tetragonal BaPb<sub>3</sub>O<sub>4</sub> (No. 107) (-0.75% uniaxial strain along [100]) was studied in MN15, where its calculated min. direct gap equals 4.607 eV.

Within r2SCAN+D3(BJ), rhombohedral GaAl<sub>3</sub>P<sub>3</sub>Sb (No. 160) is found to have a mean atomic volume of 22 Å³/atom.

Within MN15-L, tetragonal VMnGa (No. 107) (-0.75% uniaxial strain along [001]) is found to have a density of states within about 0.2 eV of the Fermi energy of 0.930 states/eV per atom and a ⟨v<sub>F</sub>⟩ of 2.479 10⁵ m/s.

monoclinic Zn<sub>6</sub>S<sub>5</sub>Te (No. 8) (-1% uniaxial strain along [010]) was studied in r2SCAN+D4, where its mean atomic volume equals 21 Å³/atom.

Within HSE06, rhombohedral Cd<sub>5</sub>S<sub>4</sub>Se (No. 160) (at 4 GPa) (remark: without LO-TO splitting) is found to have a top zone-centre optical mode of 319 cm⁻¹.

orthorhombic InAlN<sub>2</sub> (No. 31) (-0.8% uniaxial strain along [010]) was studied in DD-r2SCANH, where its calculated min. direct gap equals 2.588 eV. Experiment gives Al0.5In0.5N (alloy, wurtzite, P63mc) an optical gap of 2.56 eV (film, sputtered on sapphire, degenerate n-type 10^20-10^21 cm-3, Burstein-Moss shifted).

Within rev-vdW-DF2, cubic SnZn<sub>3</sub>Te<sub>4</sub> (No. 215) is found to have a density of states within about 0.2 eV of the Fermi energy of 0.197 states/eV per atom.

Within r²SCAN, hexagonal CsAcS<sub>2</sub> (No. 194) is found to have a lattice parameter along the a axis of 4.473 Å, a cell length c of 16.25 Å, a density ρ of 5.002 g/cc and an average distance from each atom to its closest neighbor of 3.164 Å.

LiTaRuSi (F-43m) was studied in SCAN, where its hole eff. mass (directional harmonic avg.) equals 0.581 m0.

hexagonal SrPtAs (No. 194) was studied in LDA, where its mean atomic volume equals 22 Å³/atom.

Within PET-OMAD-S+D3(BJ) (machine-learned potential), trigonal SiBiTe<sub>3</sub> (No. 162) (remark: without LO-TO splitting) is found to have a top zone-centre optical mode of 482 cm⁻¹.

Within PBEsol, tetragonal Au<sub>3</sub>GeBi<sub>2</sub> (No. 139) is found to have a mean atomic volume of 23 Å³/atom.

Within r²SCAN, rhombohedral CdLaLuSiO<sub>6</sub> (No. 146) is found to have a m<sub>e</sub>* of 0.46 m0.

orthorhombic VRh (No. 65) was studied in HISS, where its lowest optical phonon frequency at Γ (imaginary shown as negative) equals 162.6 cm⁻¹.

orthorhombic Ga<sub>5</sub>PAs<sub>2</sub>Sb<sub>2</sub> (No. 44) was studied in PET-OMat-S (machine-learned potential), where its lowest optical phonon frequency at Γ (imaginary shown as negative) equals 47.07 cm⁻¹.

triclinic Cu<sub>2</sub>ZnGeTe<sub>3</sub>Se (No. 1) was studied in SevenNet-l3i5 (machine-learned potential), where its bulk modulus B<sub>0</sub> equals 52 GPa.

Within HSE03, tetragonal Ni<sub>5</sub>SiAs (No. 123) (-0.5% uniaxial strain along [001]) is found to have a calculated energy gap of 0.0 eV.

tetragonal ScPt<sub>2</sub>Zn (No. 123) was studied in PBEsol+SOC, where its mean atomic volume equals 16 Å³/atom.

Within rigid-ion Morse (force field), rutile tin dioxide (No. 136) (+1.6% uniaxial strain along [110]) is found to have a lowest optical phonon frequency at Γ (imaginary shown as negative) of 170.0 cm⁻¹.

Within PBEsol, tetragonal CaAl<sub>2</sub>Te<sub>4</sub> (No. 125) (+1% biaxial strain in the (001) plane) is found to have a lowest optical phonon frequency at Γ (imaginary shown as negative) of 47.99 cm⁻¹.

trigonal Hg<sub>3</sub>Zn<sub>5</sub>S<sub>5</sub>Se<sub>3</sub> (No. 156) (+1.2% biaxial strain in the (0001) plane) was studied in SCAN0, where its calculated min. direct gap equals 1.596 eV.

orthorhombic barium orthostannate (No. 70) was studied in HSE06, where its lowest optical phonon frequency at Γ (imaginary shown as negative) equals 48.90 cm⁻¹.

Within BLYP, hexagonal rubidium chloride (No. 194) is found to have a mean atomic volume of 40 Å³/atom. Measurements on RbCl (Fm-3m) find a volume of 35.63 Å³/atom (diffraction).

Within LDA, RbMnSe2 (I-4m2) is found to have an E<sub>form</sub> of -0.6 eV/atom.

Ru3ZnAl4 (Pmmm) was studied in PBEsol (remark: without LO-TO splitting), where its top zone-centre optical mode equals 386 cm⁻¹.

Within r2SCAN+rVV10, orthorhombic NiAgC<sub>4</sub>N<sub>4</sub> (No. 63) (remark: doubtful) is found to have a hole eff. mass (directional harmonic avg.) of 2.691 m0.

2H-SiC (P63mc) (+0.75% biaxial strain in the (11-20) plane) was studied in PBEsol, where its E(ε) − E(0) equals 1.664 meV/atom and its average in-plane normal stress (+ tensile, − compressive) equals 4.071 GPa.

Within PET-OMat-S (machine-learned potential), tetragonal Ag<sub>2</sub>HgGeTe<sub>4</sub> (No. 121) (on the lattice of Ag2HgSnTe4) (remark: without LO-TO splitting) is found to have a top zone-centre optical mode of 190 cm⁻¹.

monoclinic Sb<sub>3</sub>AlNAs<sub>3</sub> (No. 8) (+1.5% biaxial strain in the (001) plane) was studied in PBEsol, where its E(ε) − E(0) equals 2.114 meV/atom and its average in-plane normal stress (+ tensile, − compressive) equals 0.995 GPa.

orthorhombic Al<sub>3</sub>NPAs (No. 44) (-2% biaxial strain in the (001) plane) was studied in vdW-DF3-opt2, where its mean atomic volume equals 17 Å³/atom.

Within PBEsol, orthorhombic Nb<sub>4</sub>Ni (No. 69) (at 8 GPa) is found to have a lowest optical phonon frequency at Γ (imaginary shown as negative) of 78.97 cm⁻¹.

cubic HfAg<sub>2</sub>In (No. 225) was studied in PBEsol, where its bulk modulus B<sub>0</sub> equals 124 GPa.